DFT results

| Crystal | Symmetry | System | Functional | Remark | Result | expt. |
|---|---|---|---|---|---|---|
| half-Heusler FeTaSb | - | biaxial ε∥ = +1%, (001) plane | GLLB-SC | - | computed E_gap 1.6 eV | unstrained FeTaSb (F-43m): band gap 0.53 eV (room-temperature FTIR reflectance) |
| scandium aluminate | No. 161 | - | MACE-MPA-0+D3(BJ) (machine-learned potential) | without LO-TO splitting | highest optical phonon frequency at Γ 718 1/cm | - |
| In₈CoEu₂ | No. 123 | - | PBE+U | - | net magnetization 0.0 Bohr magnetons per atom | - |
| Na3Cl2I | P-3m1 | +2.4% biaxial strain in the (0001) plane, other dimensions held | GGA-PBE | - | average distance from each atom to its closest neighbor 2.999 Å; shortest Na–neighbor distance in the first coordination shell 2.955 Å; longest Na bond length in the first coordination shell 3.209 Å | - |
| PtNi3Al4 | R3 | - | LDA (VWN) | - | density of electronic states g(E) within roughly 0.2 eV on either side of the Fermi level 0.271 states/eV per atom | - |
| HgBaSe₂ | No. 166 | - | GGA-PBEsol | - | ΔHf -1.0 eV atom⁻¹ | - |
| wurtzite indium arsenide | No. 186 | - | r2SCAN+D3(BJ) | - | bulk modulus K 59 GPa | InAs (F-43m): bulk modulus 58 GPa |
| Mo₄Se₃Te₅ | No. 6 | uniaxial [010] strain of +2% | DFT-LDA | doubtful: the average over energy may be far from the value at the Fermi level itself, and can even change the other way | density of electronic states g(E) within roughly 0.4 eV on either side of the Fermi level 0.381 states/eV per atom | - |
| PbGe₃O₈ | No. 65 | lattice parameters set to PbSi₃O₈ values | GGA-PBE | - | electron effective mass m* 0.24 mₑ | - |
| CaZrRh2In10 | Pmmm | -2.4% uniaxial strain along [001] | WC | - | density of electronic states g(E) within roughly 0.4 eV on either side of the Fermi level 0.416 states/eV per atom | - |
| lithium indium oxide | No. 166 | - | TPSS | - | computed smallest direct gap 2.134 eV | - |
| Zn₅STe₄ | No. 160 | +2.4% biaxial (0001) strain at constant perpendicular cell length | GGA-PBEsol | - | average distance from each atom to its closest neighbor 2.571 Å; shortest Te–neighbor distance in the first coordination shell 2.640 Å; longest Te bond length in the first coordination shell 2.647 Å | - |
| In₃GaN₄ | No. 215 | - | GGA-PBE | - | average volume per atom 15 A^3/atom | - |
| bismuth antimonide | No. 123 | starting from the P4/mmm structure | GGA-PBEsol | - | average volume per atom 31 A^3/atom | - |
| Bi₃BePS₄ | No. 215 | - | PET-OMat-S (machine-learned potential) | - | ΔHf -0.2 eV atom⁻¹ | - |
| niobium pentoxide | No. 59 | uniaxial [001] strain of -1% | CHGNet 0.3.0 (machine-learned potential) | - | lowest optical phonon frequency at Γ (imaginary shown as negative) 36.36 1/cm | - |